* ZnAlPS in R3m, #160: r²SCAN (remark: no self-trapped carrier was found) STH binding energy 0.00 eV
* BaIn2Te2Se2 in F222, #22: G0W0 from r²SCAN (with r²SCAN's spin-orbit coupling added) calculated smallest direct gap from G0W0 with spin-orbit coupling 2.85 eV, smallest vertical gap minus band gap by single-shot GW including spin-orbit effects 0.32 eV
* Cu15Cd8TiSn8Te16S16 in P1, #1: r²SCAN+rVV10 ρ_calc 5.57 g/cc, energy relative to competing phases 97 meV/atom, cohesive energy of the solid 3.39 eV/atom
* Sc11Mg9Ni4 in Cmmm: r²SCAN (remark: the magnetic order is undecided) total magnetic moment per atom 0.1 μB/atom
* pyrite-type MgSe2: r²SCAN+rVV10 ionisation energy of a hydrogen-like donor 111.9 meV, effective Bohr radius of a hydrogenic donor 6.5 angstrom, static permittivity ε_s in the screened Coulomb potential of a point charge 9.9
* RbPrO2 (rubidium praseodymium oxide) in R-3m, #166: RPA on RPBE's orbitals, for r²SCAN's lowest face E_surf (RPA) 0.67 J/m²
* OsSi2 (osmium silicide) in Cmce, #64: r²SCAN shear modulus μ 135 GPa, modulus of elasticity 336 GPa
* B2 FeCo(1 1 0) surface: r²SCAN meta-GGA (r2SCAN) adsorption energy for *O -0.87 eV, meta-GGA (r2SCAN) adsorption energy for *N -0.63 eV, difference in adsorption energies (N minus O) at the r²SCAN level 0.239 eV
* V5Ge3 (vanadium germanide) in I4/mcm, #140, (1 1 1)-oriented surface: r²SCAN+rVV10 specific surface energy 2.2 J/m²
* Zr3Zn3N in Fd-3m: r²SCAN V/N 16 A^3/atom
* LuTiSi (lutetium titanium silicide) in P4/nmm, #129, (0 0 1)-oriented surface: r²SCAN meta-GGA (r2SCAN) adsorption energy for *H -0.35 eV, meta-GGA (r2SCAN) adsorption energy for *S -3.08 eV, difference in adsorption energies (H minus S) at the r²SCAN level 2.74 eV
* RuO4 in P-43n: r²SCAN high-frequency dielectric constant ε_∞ (r2SCAN) 3.30
* Ba2Sr6Ni intermetallic in Fm-3m, #225: r²SCAN total magnetic moment per atom 0.1 μB/atom
* ZrNiSi2 (zirconium nickel silicide) in Cmcm, #63: r²SCAN, quasi-harmonic to first order average linear CTE at 300 K (r2SCAN) 8.4 ×10⁻⁶ K⁻¹, mean linear CTE (300–1000 K, r2SCAN) 9.3 ×10⁻⁶ K⁻¹, mode-averaged Grüneisen parameter at 300 K calculated with the r²SCAN functional 1.68, α_V B_T (300 K, r²SCAN) 4.15 MPa/K
* pyrochlore Lu2V2O7 in Fd-3m, #227: HSE calculated smallest direct band-gap energy E_g,dir 2.47 eV
* La12Ni6O25 in C222: r²SCAN (remark: with most of the surface rearranged) elongation of the Wulff shape 1.06, flatness of the Wulff construction 1.058, average surface energy of the equilibrium crystal shape 1.13 J/m², formation energy ΔE_f for a 5 nm crystallite -2.803 eV/atom, sphericity of the Wulff shape 0.94
* B1 KI(1 1 0) surface: r²SCAN specific surface energy 0.2 J/m² [measured: KI (Fm-3m): surface energy 0.139 J/m² ((001) face, extrapolated to 0 K, cleavage or contact angle)]
* Pt6Si5 (platinum silicide) in P21/m, #11: r²SCAN shear modulus μ 78 GPa, modulus of elasticity 206 GPa
* Na2Co12P7 (sodium cobalt phosphide) in P-6, #174, (12-31)-oriented surface: RPBE RPBE adsorption energy of O -0.508 eV
* Mg3BeSe4 in I-42m: HSE06+D3 heat of formation -1.3 eV/atom
* Ni7Si16As in Fm-3m, (211) surface, no spin: r²SCAN specific surface energy 1.0 J/m²
* BiSb3Te6 in R3m, #160: HSE06+D3 calculated smallest direct band-gap energy E_g,dir 0.27 eV, ρ_calc 7.22 g/cc, energy relative to competing phases 1 meV/atom [measured: BiSb3Te6 (alloy, R-3m): band gap 0.17 eV (FTIR absorption edge)]
* Ni5Pt2 intermetallic in C2/m, #12, (3 1 -1)-oriented surface: r²SCAN (remark: on (31−1), with the saddle 0.20 eV below the gas) kinetic barrier to dissociative adsorption of H2 gas with the r2SCAN meta-GGA 0 eV
* Pt5GaSi (platinum gallium silicide) in P4/mmm, #123: r²SCAN total magnetic moment per atom 0.0 μB/atom
* Ti9SnO20 (titanium tin oxide) in C2/m, #12, Cr_Ti defect: the study of a defect (r²SCAN, against HSE06's band edges) formation energy of the defect with the Fermi level at mid-gap, under growth conditions that favour it 0.00 eV
* Ag5Au5Zn2 in C2/m, (311) surface: RPBE (remark: on (311), next to Au and Zn) RPBE activation energy for O2* dissociation 0.33 eV, transition-state energy E_TS for dissociative adsorption of O2 with the RPBE functional 0.023 eV
* Dy2RhAl4Si2 (dysprosium rhodium aluminum silicide) in I4/mmm, #139: r²SCAN ρ_calc 5.89 g/cc, energy relative to competing phases -26 meV/atom, total density of states (TDOS) at E_F 0.27 per eV per atom
* MgCdSn2As4 in I-4: r²SCAN+rVV10 bulk modulus 56 GPa
* AgHg2GaTe4 (silver mercury gallium telluride) in I-42m, #121: r²SCAN bulk modulus 43 GPa
* Ta3Al2N (tantalum aluminum nitride) in P4132, #213: r²SCAN V/N 14 A^3/atom
* CaMo2O4 in I-4m2, (100) surface, atoms: as cut, against: InP: r²SCAN VBM depth below vacuum (semi-local functional) 6.14 eV, CBM depth below vacuum (semi-local functional) 5.49 eV, electron injection barrier from InP (non-hybrid DFT) -1.15 eV, E_v(InP) − E_v at the semilocal DFT level 0.77 eV, lower of the electron and hole injection barriers from InP in non-hybrid DFT -1.15 eV
* BiSb2Te3 in P-3m1: rev-vdW-DF2 ρ_calc 6.95 g/cc, energy relative to competing phases 2 meV/atom, total density of states (TDOS) at E_F 0.02 per eV per atom